First-principles data

formula & space group & case & theory & remark & result & expt. \\
\hline
Cd2ZnSe2Te & I-4m2, no. 119 & - & Stillinger-Weber (force field) & - & bulk modulus 52 GPa & - \\
CuIn2Bi & R3m, no. 160 & - & SevenNet-0 (machine-learned potential) & - & volume 25.2 Å³ per atom & - \\
TiCr5In2 & P-4m2, no. 115 & - & PET-OMat-S (machine-learned potential) & - & lowest optical phonon at the zone centre (negative if imaginary) 75.67 cm⁻¹ & - \\
YZnSb & P6_3/mmc, no. 194 & - & r²SCAN & - & density 6.607 g/cm³; mean distance to the nearest neighbour 2.823 Å; lattice constant a 4.531 Å; lattice constant c 15.61 Å; mean distance from the Sb site to its 3 nearest neighbours 2.687 Å & - \\
HfTiNb2Si8 & P2, no. 3 & - & PBEsol & - & volume 14.6 Å³ per atom & - \\
InAu2Sb & P-1, no. 2 & - & WC & - & density of states within about 0.4 eV of the Fermi level 0.406 states/eV per atom & - \\
Co6InO8 & Fm-3m, no. 225 & - & PBEsol & - & net magnetic moment 0.47 μB per atom & - \\
HfGeSi2O8 & P3, no. 143 & +1.6% biaxial strain in the (0001) plane & PBEsol & - & computed smallest direct gap 4.519 eV & - \\
AuNi2IO6 & R3, no. 146 & - & vdW-DF2 & doubtful: the cells may be in different spin or electronic states, so their differences needn't come from the stated change & largest spin moment on one atom 1.320 μB & - \\
ZnTe & P6_422, no. 181 & at 2 GPa & TPSSh & - & computed band gap 1.29 eV & ZnTe (F-43m) at ambient pressure: band gap 2.39 eV (2 K) \\
ordered Sn0.2Ge0.8S & Immm, no. 71 & - & PET-MAD-S 1.6 (machine-learned potential) & - & volume 20.9 Å³ per atom & - \\
C2H3AgClN & P2_1/m, no. 11 & at 4.5 GPa & HSE06+D3 & - & longest distance from Ag to its first shell of neighbours 2.030 Å; change in volume -20.00 % & - \\